Computed values

1. ThTiN3 in Pbam: r2SCAN volume 12.7 Å³ per atom
2. tetragonal MoK$_{2}$Cl$_{4}$ in P4/mmm, No. 123: r²SCAN+rVV10 volume 28.1 Å³ per atom
3. orthorhombic BeLi$_{4}$O$_{3}$ in C222$_{1}$, No. 20: PBE volume 8.0 Å³ per atom
4. triclinic RhCaF$_{7}$ in P-1, No. 2: r2SCAN volume 13.6 Å³ per atom
5. HfRu11 in P-62m: r2SCAN volume 14.0 Å³ per atom
6. NaFe4S4 in Cmmm: LDA volume 16.1 Å³ per atom
7. monoclinic WCrO$_{3}$F in C2, No. 5: r²SCAN+U volume 11.2 Å³ per atom
8. orthorhombic BiPd$_{3}$ in Pmmn, No. 59: r2SCAN volume 17.3 Å³ per atom
9. monoclinic La$_{3}$CO$_{2}$I$_{3}$ in C2/m, No. 12: r²SCAN+rVV10 volume 27.1 Å³ per atom
10. TaW3Si8 in P4/mmm: r2SCAN volume 13.7 Å³ per atom
11. V2O3 in Ibca: r2SCAN volume 10.3 Å³ per atom [measured: V2O3 (R-3c): volume = 9.88 Å³/atom (diffraction)]
12. Ta2MoN3 in P63/mmc: PBE volume 10.7 Å³ per atom
13. TbPO4 in I41/amd: PBE volume 12.4 Å³ per atom [measured: volume = 12.13 Å³/atom (diffraction)]
14. NiAs-type SnIr in P6$_{3}$/mmc, No. 194, no spin: r2SCAN volume 19.4 Å³ per atom [measured: SnIr (P63/mmc): volume = 19.05 Å³/atom (diffraction)]
15. orthorhombic Al$_{11}$Y$_{3}$ in Immm, No. 71: PBE volume 19.6 Å³ per atom
16. Cs2CuNbSe4 in Fddd: PBE volume 35.6 Å³ per atom [measured: volume = 33.39 Å³/atom (293 K, diffraction)]